KAlSi$_4$Te$_{10}$ in I$\bar{4}$ by r²SCAN => magnetic moment 0.00 μB/atom
laitakarite (Bi$_4$Se$_3$) by r2SCAN+rVV10 => bulk elastic modulus 38 GPa
Cu$_8$RuV$_7$O$_{32}$ in Cmm2 by r2SCAN+U+rVV10 (remark: the magnetic order is undecided) => largest atomic magnetic moment 0.44 Bohr magnetons, saturation magnetization 0.07 T, energy of the lowest non-ferromagnetic order relative to the ferromagnetic state 0.0 meV per magnetic atom
Pb$_2$InTe$_2$Br in P2$_1$/m by r2SCAN+rVV10 => formation energy from the elements -0.56 eV/atom
Ba$_4$NiO$_5$ in I4/m by r²SCAN => magnetic moment 0.00 μB/atom
Ni4GeO6 in P-3m1 by r2SCAN+U => formation energy from the elements -1.46 eV/atom
NaSr2(SO4)(SeO4)(OH) in P3121 by r²SCAN => average volume per atom 13.6 A^3/atom
W$_3$TeSe$_5$ in Cm by r2SCAN+rVV10 => computed band gap 1.00 eV
(H$_3$O)$_8$NiSn$_3$Cl$_{24}$·32H$_2$O in P$\bar{1}$ by r2SCAN+rVV10 => average volume per atom 10.9 A^3/atom
Hf$_4$Pd$_7$Zn$_4$ in P$\bar{4}$3m, compare: mixture by RPBE => E$_g$ (RPBE) 0.00 eV
La$_2$Co$_5$Ga$_2$ in R$\bar{3}$m by r²SCAN => bulk elastic modulus 99 GPa
Mg5O4(OH)F in P-3m1 by r2SCAN+rVV10, averaged at 300 K => direction-averaged hole mass 3.73 m0
NbMo$_7$(312) surface in P4/mmm by r²SCAN => E$_{surf}$ 3.09 J/m²
Nb$_3$Rh$_2$B$_4$ in Immm by r²SCAN => average volume per atom 11.2 A^3/atom
B33 HfNi in Cmcm by r²SCAN => shear modulus G 35 GPa, Young's modulus of elasticity 97 GPa
GeOsS in Pmn21 by r²SCAN => ε$_∞$ (r2SCAN) 16.20
RbCu2I3 in Pnma by r2SCAN+rVV10 => formation energy from the elements -0.69 eV/atom
MgSnGeO$_4$ in Pnma by PBEsol => formation energy from the elements -1.89 eV/atom
CoOs2Au2Al4 in I4/mmm, (001) surface by r²SCAN => E$_{surf}$ 1.14 J/m²
phenakite-type BeP$_2$N$_4$(11$\bar{2}$0) surface by r2SCAN+rVV10 => VBM depth below vacuum 6.13 eV
Sr$_2$La$_2$Mg$_2$TaSbO$_{12}$(10$\bar{1}$7) surface in R3 by r²SCAN (remark: may be polar) => E$_{surf}$ 1.45 J/m²
TaNiPd$_4$Au$_4$(010) surface in Cmmm, no spin by r²SCAN => E$_{surf}$ 0.86 J/m²
PtBe in P2$_1$3, H$_\text{i}$ defect by r²SCAN => E$_b$ of one added H atom -0.73 eV, volume change on inserting one H atom 3.1 Å3, change in total cell magnetisation on addition of one hydrogen atom 0.00 Bohr magnetons
Ba$_2$PdGa(101) surface in P2$_1$/m by r²SCAN => E$_{surf}$ 0.47 J/m²
GeWO$_4$ in P2$_1$/c by r²SCAN => bulk elastic modulus 68 GPa
Ca$_3$Ni$_2$V(P$_2$O$_7$)$_3$ in P$\bar{1}$ by r2SCAN+U => average volume per atom 11.4 A^3/atom
In$_4$Ga$_2$O$_9$ in C2/c by HSE06 => formation energy from the elements -1.72 eV/atom
CoNi$_6$N in R$\bar{3}$ by r²SCAN => formation energy from the elements 0.07 eV/atom
CaGd$_2$BeAl$_2$Si$_2$O$_{12}$ in I4$_1$/acd by HSE06 => formation energy from the elements -3.14 eV/atom
R-Nb2O5 in C2/m by HSE06 => computed minimum direct energy gap 4.54 eV, computed band gap with SOC 3.86 eV, volumetric mass density 4.53 g/cm³, E$_{hull}$ (compound itself excluded from the hull) -74 meV atom⁻¹; vs experiment: Nb2O5 (orthorhombic T-phase, Pbam): band gap 3.42 eV (powder, UV-vis spectroscopy); Nb2O5 (phase not stated): band gap 3.4 eV (approximate), density 4.55 g/cm³
Ba$_2$Nd$_2$Bi$_3$ in R$\bar{3}$m by r2SCAN+rVV10 (remark: 4f moments left out; the magnetic order is undecided) => largest atomic magnetic moment 0.06 Bohr magnetons, saturation magnetization 0.04 T, magnitude of the spin polarisation P at the Fermi energy 39 %
Au2Hg in Cmcm, slab: large by RPBE (remark: −3.04 eV on another face) => RPBE adsorption energy difference (OH minus OOH) -3.32 eV